Simulation summary

bismuth nickelate (R3c) ((0001) biaxial strain, ε = -0.8%) was studied in revPBE, where its mean atomic volume equals 11.8 Å³/atom.
A two-dimensional structure of ordered W₀.₅Mo₀.₅Te₂ (both in-plane lattice constants changed by +1.6%) was studied in GGA-PBE, where its valence band maximum below the vacuum level equals 4.87 eV.
SnGeSi6 (Cm) (Cm order with 67% unlike pairs) was studied in GFN1-xTB (tight binding), where its mean atomic volume equals 23.3 Å³/atom.
NaNbO₂S (P4/mmm) (at a pressure of 5 GPa) was studied in BLYP (remark: doubtful), where its effective mass of electrons equals 0.23 m0.
YAuS3 (C2/c) was studied in GGA-PBE, where its average of the 6 shortest interatomic distances from the Y site equals 2.773 Å.
Fe4Co (R-3m) (-1.2% biaxial strain in the (0001) plane) was studied in GGA-PBEsol (remark: doubtful), where its electronic DOS in a window of about ±0.2 eV centered on the Fermi energy equals 1.603 states/eV per atom, its energy difference ΔE with respect to the unstrained lattice equals 6.848 meV per atom and its mean in-plane stress σ_∥ (positive = tensile) equals -9.432 GPa.
InGa₄AlSb₆ (P3m1) was studied in PET-OMAD-S (machine-learned potential), where its mean atomic volume equals 29.6 Å³/atom.
paraelectric lithium niobate ((0001) biaxial strain, ε = -0.5%) was studied in HSE06@PBE, where its computed energy band gap equals 4.46 eV. When unstrained LiNbO3 (trigonal, R3c) is measured, the band gap is 4.0 eV.
ordered Mg₀.₂₅Zn₀.₇₅O (P-4m2) (+4.5% [110] uniaxial strain, lateral dimensions fixed) was studied in PBE0+D3(BJ), where its computed energy band gap equals 3.48 eV. As measured, Mg0.25Zn0.75O (alloy, wurtzite, P63mc) has a band gap of 3.8 eV (film, 300 K, optical absorption).
LuFe₆Ge₃Si₃ (P-6m2) (uniaxial strain ∥ [0001]: +0.8%) was studied in GGA-PBEsol, where its electronic DOS in a window of about ±0.4 eV centered on the Fermi energy equals 0.806 states/eV per atom, its degree of spin polarisation around E_F equals -44.25 %, its highest spin magnetic moment among all atomic sites equals 1.235 μB and its uniaxial tensile stress (negative in compression) equals 2.331 GPa.
Within PET-OMAD-S (machine-learned potential), Hf₈C₃N₃ (C2/m) ((001) biaxial strain, ε = -2%) is found to have a mean atomic volume of 13.1 Å³/atom.
Within SevenNet-0 (machine-learned potential), FeCoB2 (Pmn21) (-0.5% biaxial strain in the (010) plane) is found to have a mean atomic volume of 7.8 Å³/atom.
Within MACE-MPA-0 (machine-learned potential), NbWAl₁₀ (P312) (+3% equibiaxial strain in (0001), other strain components zero) is found to have an energy difference ΔE with respect to the unstrained lattice of 24.84 meV per atom and a mean in-plane stress σ_∥ (positive = tensile) of 7.777 GPa.
Pb₃ZrTi₂O₉ (Pm) was studied in GGA-PBE (remark: doubtful), where its harmonic mean of the directional hole effective masses equals 0.520 m0.
Ir6MoSi6 (P6/mmm) was studied in GGA-PBE, where its mean atomic volume equals 14.8 Å³/atom.
A two-dimensional structure of MoSSe was studied in r2SCAN meta-GGA (remark: without LO-TO splitting), where its top zone-centre optical mode equals 435 cm^-1.